Computed values

LiAg₂NiSbO₅ (C2/m)
functional: r²SCAN+U
largest atomic moment: 1.69 μB
magnetisation: 0.00 T
lead of parallel spins over the best other order: -1 meV per magnetic atom

LiFe₂O₃ (P1̄)
functional: r²SCAN+U
largest atomic moment: 3.95 μB
magnetisation: 0.00 T
lead of parallel spins over the best other order: -43 meV per magnetic atom

MnRhSi (P6̄2m)
functional: r2SCAN
largest atomic moment: 3.77 μB
magnetisation: 1.12 T
size of the spin polarisation at Fermi level: 21 %
lead of parallel spins over the best other order: 110 meV per magnetic atom

Mn₃Co₄Ge (Im3̄m)
functional: r2SCAN
largest atomic moment: 3.10 μB
magnetisation: 1.65 T
size of the spin polarisation at Fermi level: 93 %
lead of parallel spins over the best other order: 80 meV per magnetic atom

CeFe₈Ni₄ (I4/mmm)
functional: r2SCAN
largest atomic moment: 2.91 μB
magnetisation: 1.61 T
size of the spin polarisation at Fermi level: 57 %

Cr₂AsP₃ (Pm)
functional: r2SCAN
largest atomic moment: 2.28 μB
magnetisation: 0.00 T
lead of parallel spins over the best other order: -147 meV per magnetic atom

Ni₂ZrS₄ (C2/m)
functional: r²SCAN+rVV10
largest atomic moment: 1.28 μB
magnetisation: 0.00 T
lead of parallel spins over the best other order: -73.9 meV per magnetic atom

Ni₅W₂O₁₂ (P3̄1m)
functional: r²SCAN+U
largest atomic moment: 1.70 μB
magnetisation: 0.00 T
lead of parallel spins over the best other order: -9.7 meV per magnetic atom

CoF₃ (C2/m)
functional: r²SCAN+U
largest atomic moment: 3.10 μB
magnetisation: 0.00 T
lead of parallel spins over the best other order: -158 meV per magnetic atom
experiment: CoF3 (R-3c): ordered moment 4.4 μB (for Co, 4.2 K)

inverse spinel NiIn₂S₄ (Imma)
functional: r2SCAN
largest atomic moment: 1.43 μB
magnetisation: 0.00 T
lead of parallel spins over the best other order: -34 meV per magnetic atom

AcBi₃Fe₄O₁₂ (Pm)
functional: r²SCAN+U
largest atomic moment: 3.93 μB
magnetisation: 0.00 T
lead of parallel spins over the best other order: -214 meV per magnetic atom

U₂OSe₂ (P2₁2₁2₁)
functional: r²SCAN+rVV10
largest atomic moment: 2.23 μB
magnetisation: 0.00 T

RbMnBr₃ (Pm3̄m)
functional: r²SCAN+U+rVV10
largest atomic moment: 4.51 μB
magnetisation: 0.00 T
lead of parallel spins over the best other order: -37 meV per magnetic atom
experiment: RbMnBr3 (CsNiCl3 type, P63/mmc): ordered moment 3.6 μB (for Mn, extrapolated to 0 K, neutron diffraction)

KGdCuI5 (C2/c)
functional: r2SCAN
largest atomic moment: 7.00 μB
magnetisation: 0.24 T
lead of parallel spins over the best other order: 0.0 meV per magnetic atom

CuP₂O₆ (C2)
functional: r2SCAN
remark: the magnetic order is undecided
largest atomic moment: 0.75 μB
magnetisation: 0.10 T
lead of parallel spins over the best other order: 0.0 meV per magnetic atom

CsKCoO₃ (P2₁/m)
functional: HSE06
largest atomic moment: 2.96 μB
magnetisation: 0.00 T
lead of parallel spins over the best other order: -248 meV per magnetic atom

Sr₂MnRuO₆ (I4/m)
functional: r2SCAN
remark: the magnetic order is undecided
largest atomic moment: 3.06 μB
magnetisation: 0.00 T
size of the spin polarisation at Fermi level: 0.0 %
lead of parallel spins over the best other order: -97 meV per magnetic atom

CsCrF₄ (Cmcm)
functional: r²SCAN+U
largest atomic moment: 2.37 μB
magnetisation: 0.31 T
lead of parallel spins over the best other order: 0.0 meV per magnetic atom

BaCoO₂ (Imma)
functional: r2SCAN
largest atomic moment: 2.22 μB
magnetisation: 0.00 T
size of the spin polarisation at Fermi level: 0.0 %
lead of parallel spins over the best other order: -172.7 meV per magnetic atom

CuMnF₄ (C2/m)
functional: PBE
largest atomic moment: 3.78 μB
magnetisation: 0.61 T
size of the spin polarisation at Fermi level: 100 %
lead of parallel spins over the best other order: 24 meV per magnetic atom

Rb₂KVCl₅ (P4/mmm)
functional: PBEsol
largest atomic moment: 2.28 μB
magnetisation: 0.00 T
lead of parallel spins over the best other order: -107 meV per magnetic atom

MgMn₂As₂ (P4₂/nmc)
functional: r2SCAN
largest atomic moment: 3.97 μB
magnetisation: 0.00 T
lead of parallel spins over the best other order: -431 meV per magnetic atom

Ni3V2O8 (R-3m)
functional: r²SCAN+U
largest atomic moment: 1.69 μB
magnetisation: 0.17 T
lead of parallel spins over the best other order: -1 meV per magnetic atom
experiment: Ni3V2O8 (Cmce): ordered moment 2.28 μB (single crystal, for Ni, 0.1 K, single-crystal neutron diffraction)

LaRuRhP₂ (P4/nmm)
functional: r2SCAN
remark: the magnetic order is undecided
largest atomic moment: 0.20 μB
magnetisation: 0.04 T
size of the spin polarisation at Fermi level: 21 %
lead of parallel spins over the best other order: 0.0 meV per magnetic atom